Task: estimate the LAK result for NiAuAg₃In (P6̄m2).
Answer: density of states within about 0.2 eV of the Fermi energy 0.379 states/eV per atom

Task: estimate the SevenNet-0+D3(BJ) (machine-learned potential) result for K2ReF6 (P-3m1).
Answer: Hill-averaged shear modulus G_H 13.19 GPa, VRH Young's modulus 34.80 GPa, second-order elastic constant C11 56.78 GPa, second-order elastic constant C12 24.65 GPa, second-order elastic constant C13 21.53 GPa and second-order elastic constant C33 43.13 GPa

Q: What does PET-OMAD-S (machine-learned potential) give for W11Ru (Immm)?
A: The Hill-averaged shear modulus G_H is 113.7 GPa, the VRH Young's modulus is 302.4 GPa, the Poisson's ratio (Hill) is 0.330, the polycrystalline longitudinal elastic wave velocity v_l is 4.872 km s⁻¹, the isotropic aggregate V_S is 2.452 km s⁻¹ and the Debye temperature from elastic wave velocities is 328.0 K.

Q: What does HSE12s give for Zr2TiPd2Ni2As4 (Pm) (+3% biaxial strain in the (001) plane)?
A: The calculated band gap is 0.00 eV.

Q: What does hybrid DFT (HSE06) give for FeAu₇ (I4/mmm)?
A: The E_form is 0.00 eV per atom.

Task: estimate the DFT (r2SCAN) result for NaC₉H₇O₇ (P1̄) (ε_[001] = -1%, uniaxial).
Answer: V/N 10.0 A^3/atom
As measured, unstrained NaC9H7O7 (P-1) has a volume of 10.08 Å³/atom (296 K, diffraction).

Task: estimate the DFT (r2SCAN) result for AlGaNb₂O₈ (Cm) (ε_[001] = -0.5%, uniaxial).
Answer: a-axis lattice constant 12.32 angstrom, unit cell dimension b 3.788 angstrom, cell length c 6.523 angstrom, D_calc 4.695 g/cm^3, mean NN distance 1.873 angstrom and smallest first-neighbour distance of oxygen 1.792 angstrom

Q: What does DFT (r2SCAN) give for MnZr₃O (Cmcm)?
A: The bulk modulus is 163 GPa.

Task: estimate the HSE06+D3(BJ) result for As2SSe2 (C2/m) (at 2 GPa).
Answer: calculated band gap 1.10 eV
When As2SSe2 (amorphous) at ambient pressure is measured, the optical gap is 1.94 eV.

Task: estimate the CHGNet 0.3.0 (machine-learned potential) result for U₃O₈ (P3̄1m) (shear strain of +5.4% between the [11̄00] and [112̄0] directions).
Answer: strain energy 7.004 meV per atom and shear stress 2.670 GPa

Task: estimate the DFT (r2SCAN) result for Hf₅MoNi₄ (P4/mmm) (in the unit cell of Hf₅MoRu₄).
Answer: density of states within about 0.2 eV of the Fermi energy 0.908 states/eV per atom, Hill-averaged shear modulus G_H 42.24 GPa, VRH Young's modulus 114.2 GPa, second-order elastic constant C11 194.3 GPa, second-order elastic constant C12 107.0 GPa and second-order elastic constant C13 92.90 GPa

Task: estimate the revTPSS result for LaCN2Cl (P21/m) (-3.6% biaxial strain in the (001) plane).
Answer: V/N 15.3 A^3/atom
Experiment gives unstrained LaCN2Cl (P21/m) a volume of 15.92 Å³/atom (diffraction).